Sc3In3HfSe8 (R-3m) by MACE-MPA-0 (machine-learned potential) → compression modulus 33 GPa
Ni5S (C2/m) by r2SCAN → V/N 10.7 Å³ per atom
C34H20F4O2 (P-1), under 1.5 GPa by r2SCAN+D3(BJ) → lattice parameter a 5.900 Å, unit-cell edge length b 8.922 Å, c 11.30 Å, density ρ 1.662 g cm⁻³, mean nearest-neighbour distance 1.175 Å, shortest C–X distance (X in the first shell) 1.076 Å [measured: C34H20F4O2 (P-1): a = 6.081, b = 9.267 Å (single crystal, 93.1 K, single-crystal X-ray diffraction, on the paper's own axes)]
Ta2Co (I4/mcm), -1.5% uniaxial strain along [110] by mTASK (remark: doubtful: the average over energy may be far from the value at the Fermi level itself, and can even change the other way) → D(E) averaged from about 0.2 eV below to about 0.2 eV above EF 0.780 states/eV per atom